Task: estimate the HSE06 result for Nd2CuTe4 (P21, no. 4) (remark: 4f levels left out).
Answer: computed electronic band gap 0.00 eV

Q: What does HSE06 give for Li2NiOF2 (P4/nmm)?
A: The computed electronic band gap is 4.73 eV.

Q: What does r²SCAN give for SrIr2Si2 (I4/mmm, no. 139)?
A: The computed electronic band gap is 0.00 eV.

Task: estimate the HSE06 result for Cs2W(O2)4 (P21/c, no. 14).
Answer: computed electronic band gap 4.21 eV

Q: What does HSE06+D3 give for ordered GeTe0.5Se0.5 (R3m, no. 160)?
A: The computed electronic band gap is 0.73 eV.

Q: What does r²SCAN give for MnP-type PtSi?
A: The computed electronic band gap is 0.00 eV.
In the lab, PtSi (Pnma) shows a band gap of 0 eV (B31, a metal, no gap).

Q: What does G0W0 with spin-orbit coupling give for SnP2O6 (Pbca)?
A: The computed electronic band gap is 6.40 eV.

Q: What does HSE06 give for anilite Cu7S4?
A: The computed electronic band gap is 0.00 eV.
In experiments on Cu1.75S (alloy, orthorhombic anilite, Pnma), the optical gap is 2.02 eV (direct-gap extrapolation, thermally evaporated film, Tauc plot).

Q: What does DD-RSH-CAM give for C6N4 (P21/c)?
A: The computed electronic band gap is 4.63 eV.

Task: estimate the HSE06 result for Rb2SiP2 (Ibam, no. 72).
Answer: computed electronic band gap 1.94 eV

Q: What does HSE06 give for SrTb2Se4 (Pnma, no. 62) (remark: 4f levels left out)?
A: The computed electronic band gap is 2.19 eV.

Q: What does HSE06 give for stannite Ag2CdGeSe4 (I-42m)?
A: The computed electronic band gap is 0.88 eV.

Task: estimate the HSE06 result for johannsenite (CaMnSi2O6).
Answer: computed electronic band gap 4.67 eV

Q: What does HSE06 give for CaGeN2 (R-3m, no. 166)?
A: The computed electronic band gap is 3.08 eV.

Task: estimate the HSE06 result for ordered In1.5Al0.5O3 (R-3, no. 148).
Answer: computed electronic band gap 3.39 eV

Q: What does HSEsol give for Sr8Ca15CrSb16 (Cm, no. 8)?
A: The computed electronic band gap is 0.67 eV.

Q: What does HSE06 give for ordered Cd0.5Zn0.5Se (P-4m2, no. 115)?
A: The computed electronic band gap is 1.77 eV.
When Cd0.5Zn0.5Se (alloy, F-43m) is measured, the band gap is 2.1 eV (experimental value quoted from Adachi's 2009 compilation).

Task: estimate the HSE06 result for GaNbO3 (R-3, no. 148).
Answer: computed electronic band gap 1.63 eV

Q: What does HSE06 give for BaHI (P4/nmm, no. 129)?
A: The computed electronic band gap is 3.65 eV.

Task: estimate the HSE06 result for Ca2CdP2 (Cmc21, no. 36).
Answer: computed electronic band gap 1.98 eV
Experimentally, Ca2CdP2 (Cmc21) has an optical gap of 1.98 eV (at an unstated temperature, by optical measurements).

Q: What does G0W0 with spin-orbit coupling give for RbInTe2 (I4/mcm, no. 140)?
A: The computed electronic band gap is 2.10 eV.

Task: estimate the HSE06 result for Y2AlVO6 (P21/c, no. 14).
Answer: computed electronic band gap 2.55 eV

Q: What does HSE06 give for Na2Sn(SO4)2 (R-3m)?
A: The computed electronic band gap is 5.18 eV.

Q: What does HSE06 give for Er2TeO6 (P42/mnm, no. 136) (remark: 4f levels left out)?
A: The computed electronic band gap is 4.80 eV.